DFT results

compound, symmetry, case, theory, remark, top optical phonon [cm-1], lab value
ZnI2 (zinc diiodide), P-3m1, -, PET-MAD-S 1.6+D3(BJ) (machine-learned potential), without LO-TO splitting, 169, -
Au2Al2SSe3, C2, -, GGA-PBEsol, without LO-TO splitting, 379, -
ordered Cd0.5Zn0.5Te, Pmm2, -, GGA-PBEsol, without LO-TO splitting, 188, -
ordered Hg0.5Cd0.5Se0.75Te0.25, Pm, -0.75% biaxial strain in the (100) plane, Stillinger-Weber (force field), without LO-TO splitting, 241, -
Ag3AsO4 (silver orthoarsenate), P-43n, "+3% biaxial strain in the (001) plane, other dimensions held", PET-OMAD-S (machine-learned potential), without LO-TO splitting, 709, -
Cr7Ge, Pm-3, -0.5% biaxial strain in the (001) plane, r²SCAN, without LO-TO splitting, 335, -
Al5CuRu4, P4/mmm, -, GGA-PBEsol, without LO-TO splitting, 356, -
MgO (magnesia), R3m, -, r²SCAN+D4, without LO-TO splitting, 664, "MgO (rocksalt, Fm-3m): highest zone-centre phonon 396 cm⁻¹ (single crystal, 300 K, infrared spectroscopic ellipsometry)"
AlCr2B, P63/mmc, -1.6% uniaxial strain along [11-20], HSE, without LO-TO splitting, 755, -
Pt3Fe3Sb2As, P-6, on the lattice of Fe3Ni3Sb2As, r²SCAN, without LO-TO splitting, 351, -
KTaO3, Pm-3m, -, DFT-LDA, without LO-TO splitting, 563, "highest zone-centre phonon 546 cm⁻¹ (single crystal, 300 K, hyper-Raman scattering)"
Hg2InAlBr4, Cm, -, r²SCAN, without LO-TO splitting, 402, -
ordered Ga0.2In0.8N, I4/m, -, GGA-PBEsol, without LO-TO splitting, 528, -
KTlO2, R-3m, -, PBEsol+D4, without LO-TO splitting, 421, -
InTa3C, Cmcm, -, PET-OMAD-S (machine-learned potential), without LO-TO splitting, 743, -
ordered CdBeS1.5Se0.5, R3m, -1% uniaxial strain along [1-100], GGA-PBEsol, without LO-TO splitting, 612, -